Calculated properties

crystal & space group & measured & functional & remark & net moment [μB per atom] \\
\hline
titanium oxybromide & Pmmn, no. 59 & - & rev-vdW-DF2 & - & 0.00 \\
CdI2-type TiCl2 & P-3m1 & - & RPBE & in its own antiferromagnetic order & 0.00 \\
Pd$_2$HfGa & Fm$\bar{3}$m, no. 225 & - & rVV10 & - & 0.00 \\
Sr$_2$Co$_2$O$_5$ & Ima2, no. 46 & - & r²SCAN0 & in its own antiferromagnetic order & 0.00 \\
1T-vanadium diselenide & - & - & r²SCANh & in its own antiferromagnetic order & 0.00 \\
BaCoF4 & Cmc21 & - & r²SCAN+D4 & in its own antiferromagnetic order & 0.00 \\
barium iridate & Pm$\bar{3}$m, no. 221 & BaIrO3 (C2/m): net moment = 0.006 μB/atom (a weak ferromagnet's, saturated only at 20 T, at 5 K) & LDA & - & 0.00 \\
spinel zinc manganite & - & - & HSE06 & in its own antiferromagnetic order & 0.00 \\
CuSiO3·H2O & R-3 & - & vdW-DF3-opt2 & in its own antiferromagnetic order & 0.00 \\
CeOs4P12 & Im-3 & - & vdW-DF-cx & - & 0.00 \\
green phase Gd211 & - & - & r2SCAN & in its own antiferromagnetic order & 0.00 \\
LaOs4Sb12 & Im-3 & - & BLYP & - & 0.00 \\
perovskite KCoF3 & Pm-3m & - & vdW-DF-cx & in its own antiferromagnetic order & 0.00 \\
CaFeSi$_2$O$_6$ & C2/c, no. 15 & - & r²SCAN+D4 & in its own antiferromagnetic order & 0.00 \\
hexagonal close-packed thulium & - & saturation moment per atom = 7.14 μB (low-temperature saturation magnetization) & HSEsol & 4f moments left out & 0.64 \\
rock-salt titanium mononitride & Fm$\bar{3}$m, no. 225 & - & r²SCANh & - & 0.00 \\